With GGA-PBE, we obtain for orthorhombic CuSnCd2O4 (No. 25) a volume per atom of 15 Å^3/atom.
With GGA-PBE, we obtain for trigonal Cd2PI (No. 156) ([11-20] axis strained uniaxially by +1%) (remark: doubtful: the gap is so narrow that the bands may be crossed or inverted) a theoretical band gap of 0.1 eV.
Calculations on orthorhombic Mo3W4 (No. 69) with vdW-DF-cx yield a theoretical band gap of 0.0 eV.
Calculations on beta-Si3N4 (P63/m) (-0.75% biaxial strain in the (0001) plane) with GFN1-xTB (tight binding) yield a strain energy of 1.635 meV per atom and a ⟨σ∥⟩ (tension positive) of -3.111 GPa.
Calculations on hexagonal Nb2SrBa3O9 (No. 194) with GGA-PBE (remark: doubtful) yield a me* of 1.68 m_0.
With r²SCAN, we obtain for hexagonal Pd4GeSi (No. 174) an electronic density of states near the Fermi level (within about 0.4 eV) of 0.209 states/eV per atom.
With GGA-PBEsol, we obtain for tetragonal NiCoIrSi6 (No. 107) (at 6 gigapascals) a volume per atom of 13 Å^3/atom.
With rev-vdW-DF2, we obtain for NaCl-type BaSe (under biaxial strain of +2.4% in the (001) plane) (remark: without LO-TO splitting) a highest Γ-point phonon frequency of 117 1/cm. Experimentally, unstrained BaSe (Fm-3m) has a highest zone-centre phonon of 100 cm⁻¹ (infrared reflection TO mode).
Calculations on Cu2ZnGeTe4 (I-4) (+1.6% biaxial strain in the (001) plane, other dimensions held) with r²SCAN yield a strain energy of 4.921 meV per atom and a ⟨σ∥⟩ (tension positive) of 1.751 GPa.
With PET-OMat-S (machine-learned potential), we obtain for RuCo2NiSi8 (R3m) an elastic stiffness constant C44 of 53.27 GPa.
With PET-MAD-S 1.6 (machine-learned potential), we obtain for NbMo3N4 (C2/m) (-0.5% biaxial strain in the (010) plane) a volume per atom of 10 Å^3/atom.
Calculations on tetragonal Pt6FeMn (No. 123) (under biaxial strain of +1.5% in the (100) plane) with GGA-PBEsol (remark: doubtful) yield a spin polarization near the Fermi level of 0.79 %.
With RPBE, we obtain for orthorhombic AgTa (No. 65) a ΔHf of 0.4 eV per atom.
Calculations on WC-type NbN with rSCAN yield a volume per atom of 11 Å^3/atom. When it is measured, the volume is 10.44 Å³/atom (diffraction).
Calculations on hexagonal TiC (No. 194) (at 10 gigapascals) with r2SCAN+rVV10 yield a Fermi-level density of states of 0.134 states/eV per atom.
With GGA-PBE, we obtain for Hf2N2S (P-3m1) a ΔHf of -1.7 eV per atom.